TiNbCN (P4/mmm, tetragonal), neutral point defect Ti<sub>Nb</sub>, 32-atom supercell
functional: DFT-PBEsol
mean radial displacement of the defect's first coordination shell (positive outward): -0.028 Å
maximum host-atom displacement: 0.030 Å

chromium niobium sulfide CrNbS<sub>4</sub> (Cm, monoclinic), 2D sheet, 2-layer-thick film
functional: PBE+D3(BJ)
avg. NN distance r<sub>NN</sub>: 2.338 Å
geometric thickness (center to center of the outermost atoms): 8.995 Å
mean layer spacing: 5.842 Å

yttrium aluminum nitride YAlN<sub>2</sub> (R-3m, rhombohedral), (11-20) surface, 4.8 Å slab
functional: DFT-PBEsol
VBM depth below vacuum: 3.26 eV

Al<sub>2</sub>In<sub>2</sub>Sb<sub>3</sub>N (Cmm2, orthorhombic)
functional: DFT-PBEsol
formation energy referenced to the P-43m phases of In<sub>4</sub>Sb<sub>3</sub>N and Al<sub>4</sub>Sb<sub>3</sub>N: -24.33 meV per atom

YInScAlN4 (Cm), (010) surface, 3.5 Å film
functional: DFT-PBE
surface energy σ: 1.05 J/m²

magnesium zinc oxide MgZnO<sub>2</sub> (P3m1, trigonal), (11-20) surface, 4.9 Å slab
functional: HSE06@PBE
calculated VBM–CBM gap: 3.87 eV
experiment: MgZnO2 (alloy, P63mc): band gap 4.5 eV (film)

rock-salt LiCl (Fm-3m), (001) surface, 10.3 Å film
functional: PBE+D3
VBM depth below vacuum: 6.97 eV

nickel boride Ni<sub>2</sub>B (I4/mcm, tetragonal), (101) surface, 8.0 Å slab
functional: vdW-DF2
E<sub>vac</sub> − E<sub>F</sub>: 4.78 eV

hafnium zirconium titanium nitride Hf<sub>2</sub>ZrTiN<sub>4</sub> (I4/mmm, tetragonal), point defect C<sub>N</sub> (next to 2 Hf, 2 Ti and 2 Zr), 1 out of 16
functional: DFT-PBEsol
substitution energy: 1.67 eV

Cu, (111) film, about 10 Å thick
functional: DFT-PBEsol
density of states N(E) averaged over approximately E<sub>F</sub> ± 0.2 eV: 0.317 states/eV per atom

(110)-oriented zinc blende CuCl surface (F-43m, cubic), 5.6 Å slab
functional: DFT-PBEsol
VBM depth below vacuum: 5.33 eV

tantalum oxide Ta<sub>2</sub>O<sub>5</sub> (Cmmm, orthorhombic), (010) surface, 6.6 Å slab
functional: DFT-PBE
calculated smallest direct gap: 2.923 eV
experiment: bulk Ta2O5 (Amm2): band gap 4.0 eV (powder, diffuse reflectance)

WC-type MoC
functional: DFT-PBE
density of states N(E) averaged over approximately E<sub>F</sub> ± 0.2 eV: 0.207 states/eV per atom
Fermi velocity averaged over the Fermi surface: 5.779 10⁵ m/s

GaAlNAs (R3m, rhombohedral), point defect In<sub>Al</sub>, 1 out of 7
functional: DFT (r2SCAN)
remark: doubtful: it includes the strain energy of another functional's geometry
substitution energy: 0.55 eV

titanium tin selenide TiSn<sub>2</sub>Se<sub>6</sub> (C2/m, monoclinic)
functional: r²SCAN+rVV10
density of states N(E) averaged over approximately E<sub>F</sub> ± 0.2 eV: 0.212 states/eV per atom

PdAuSn2 (P-3m1)
functional: MACE-MPA-0 (machine-learned potential)
mean atomic volume: 22.1 Å³/atom